Computed values

TiVGeC (P63mc, no. 186) / DFT (r2SCAN) / density ρ 6.10 g/cc / decomposition energy (negative if stable) 11 meV per atom / E_coh 5.92 eV atom⁻¹ / DOS(E_F) 0.43 per eV per atom
La4Bi3Se (P2/c, no. 13) / Meep, on r²SCAN+rVV10 / polarization extinction ratio (PER) of the wire grid at 193 nm 18.1 dB / wire-grid polarizer transmittance at 193 nm 31 %
Sc3S4 (I4/mmm, no. 139) / DFT (r2SCAN) / phonon-limited resistivity at 300 K along the most conductive direction (r2SCAN) 23.85 micro-ohm cm / r2SCAN electrical resistivity anisotropy ratio (max/min) 1.26 / ρ_ph(77 K) from Ziman's formula with r2SCAN 2.23 micro-ohm cm / temperature coefficient of resistivity (TCR) due to electron-phonon scattering at 300 K, calculated with r2SCAN 0.401 % per K / electron transport lifetime τ_tr at 300 K (Drude model, r2SCAN) 14.5 fs / ħω_p (r²SCAN) 3.62 eV
Ti3NbAl2 (P-3m1, no. 164), (0001) face / r²SCAN+rVV10 / γ_surf 2.4 J/m²
CaC2-type BaO2 / DFT (r2SCAN) / density ρ 5.65 g/cc / decomposition energy (negative if stable) -208 meV per atom / E_coh 4.66 eV atom⁻¹ [experimental value: density = 5.43 g/cm³ (tetragonal)]
Sb2Te2S (R-3m, no. 166) / r²SCAN+rVV10 / formation energy -0.2 eV atom⁻¹
Sr7W4O19 (C2/m, no. 12) / r²SCANh (remark: without LO-TO splitting) / ω_max(Γ) 906 1/cm
BeCdSn2P4 (I-4) / r²SCAN's bands fitted to HSE06's (with spin-orbit coupling) / energy gap E_g of the band structure used, at the HSE06+SOC level 1.58 eV
AlSe (R-3m, no. 166) / a calculation of effective masses (r²SCAN on HSE06+D3's structure, without spin-orbit coupling) / absolute CBM offset between spin channels 0.00 eV / CB to CB+1 separation ΔE at the CBM k-point 1.35 eV / smallest energy separation to the next band among states near the valence band maximum 1.51 eV / hole effective mass in the lightest direction 0.19 mₑ / hole effective mass in the heaviest direction 2.57 mₑ / splitting between the spin-up and spin-down valence band maxima 0.00 eV
Ga2AlN3 (Cmc21, no. 36) / hybrid DFT (HSE06) / theoretical minimum direct band gap 4.02 eV / theoretical band-gap energy (incl. SOC) 4.02 eV / density ρ 5.23 g/cc / decomposition energy (negative if stable) 2 meV per atom [experimental value: Ga2AlN3 (alloy, P63mc): band gap = 4.09 eV (film, photoluminescence peak)]
ordered Mg0.4Cd0.2Zn0.4Se (Imm2, no. 44) / derived from AMSET without the carriers' screening of phonons (r²SCAN's bands fitted to HSE06's, with spin-orbit coupling), and from the phonons' Boltzmann equation (r²SCAN) / n-type zT_max at 900 K with κ_lat extrapolated from 300 K 0.175
Pt5InP (P4/mmm), (001) surface / DFT (r2SCAN) / WF 5.5 eV